Calculated properties

rhombohedral BiFeO3 (R3c) by DFT-PBEsol => C33 142 GPa, C44 35.7 GPa, C66 43.5 GPa [observed: C44 40 GPa (by acoustic pump-probe spectroscopy, on a single crystal)]
rutile titanium dioxide by revTPSS => C33 485 GPa, C44 119 GPa, C66 225 GPa [observed: C33 480 GPa, C44 125 GPa (rutile, single crystal, 293 K), C66 192 GPa]
alpha-aluminum oxyhydroxide by PBE0 => C33 257 GPa, C44 99.1 GPa, C66 130 GPa
CsCl-type TmCd (Pm-3m) by DFT-PBEsol => C33 88.9 GPa, C44 50.0 GPa, C66 50.0 GPa
orthorhombic yttrium barium copper oxide by BEEF-vdW => C33 129 GPa, C44 46.6 GPa, C66 79.3 GPa
yttrium nickel borocarbide (YNi₂B₂C) (I4/mmm) by hybrid DFT (HSE06) => C33 254 GPa, C44 68.1 GPa, C66 123 GPa [observed: C33 261 GPa (single crystal, 300 K, resonant ultrasound spectroscopy), C44 64.4 GPa (300 K, ultrasound), C66 143 GPa (single crystal, 300 K, ultrasonic time of flight)]
hcp Tc (P63/mmc) by vdW-DF-cx => C33 590 GPa, C44 138 GPa, C66 140 GPa
half-Heusler titanium cobalt antimonide by optB86b-vdW => C33 272 GPa, C44 69.5 GPa, C66 69.5 GPa
rutile ZnF2 (P42/mnm) by DFT-PBEsol => C33 198 GPa, C44 34.5 GPa, C66 81.3 GPa [observed: C33 192.2 GPa, C44 39.5 GPa, C66 80.7 GPa]
stibnite antimony trisulfide (Pnma) by optB86b-vdW => C33 54.8 GPa, C44 31.2 GPa, C66 8.1 GPa
niobium tin carbide MAX phase by rev-vdW-DF2 => C33 261 GPa, C44 105 GPa, C66 79.7 GPa
K₂CaC₂O₆ (R-3m) by revTPSS => C33 43.3 GPa, C44 13.8 GPa, C66 40.0 GPa
hexavanadium tridecaoxide (V₆O₁₃) (C2/m) by PBE0 => C33 250 GPa, C44 63.8 GPa, C66 57.0 GPa
rutile magnesium fluoride (P4₂/mnm) by LAK => C33 214 GPa, C44 59.5 GPa, C66 107 GPa [observed: C33 204.9 GPa (single crystal, 300 K), C44 56.5 GPa (single crystal), C66 95.5 GPa (tetragonal, single crystal, 298 K)]
hexagonal close-packed yttrium by DFT (r2SCAN) => C33 82.5 GPa, C44 27.2 GPa, C66 27.0 GPa [observed: C33 76.9 GPa (295 K, measured values compiled by Hearmon), C44 25.13 GPa (α, hcp, single crystal, 300 K, adiabatic), C66 24.7 GPa (hcp, 300 K)]
β-silver iodide by DFT-PBEsol => C33 48.1 GPa, C44 5.5 GPa, C66 6.2 GPa [observed: C33 35.4 GPa (wurtzite, 298 K), C44 3.73 GPa (β, single crystal, 298 K, constant electric field), C66 3.99 GPa (wurtzite, 298 K)]